Task: estimate the r2SCAN result for DyBi2O4Br (P4/mmm).
Answer: volume per atom 17.4 Å^3/atom
Experiment gives it a volume of 17.17 Å³/atom (diffraction).

Task: estimate the r²SCAN+rVV10 result for Na2CN2 (C2/m, No. 12).
Answer: volume per atom 12.6 Å^3/atom

Task: estimate the r²SCAN+U result for Li2CuCoO4 (Imma, No. 74).
Answer: volume per atom 8.2 Å^3/atom

Task: estimate the r²SCAN+rVV10 result for NaSrSb (P4/nmm, No. 129).
Answer: volume per atom 31.8 Å^3/atom

Q: What does r²SCAN+rVV10 give for Mg2ZnBN3 (P63/mmc, No. 194)?
A: The volume per atom is 12.0 Å^3/atom.

Task: estimate the r2SCAN result for TiPd3Zn2H (P4/mmm, No. 123).
Answer: volume per atom 12.6 Å^3/atom

Q: What does r2SCAN give for Li2Hg2Te3 (Imm2, No. 44)?
A: The volume per atom is 30.2 Å^3/atom.

Q: What does PBE give for Th2Se (P63/mmc)?
A: The volume per atom is 30.8 Å^3/atom.

Q: What does optB86b-vdW give for LiCaAs (Pnma)?
A: The volume per atom is 20.2 Å^3/atom.

Task: estimate the r2SCAN result for LaPtCd (P-62m, No. 189).
Answer: volume per atom 23.8 Å^3/atom

Q: What does PBEsol give for elpasolite Cs2LiLaCl6?
A: The volume per atom is 29.7 Å^3/atom.

Q: What does r²SCAN+rVV10 give for TiTeSe (P-3m1, No. 164)?
A: The volume per atom is 25.0 Å^3/atom.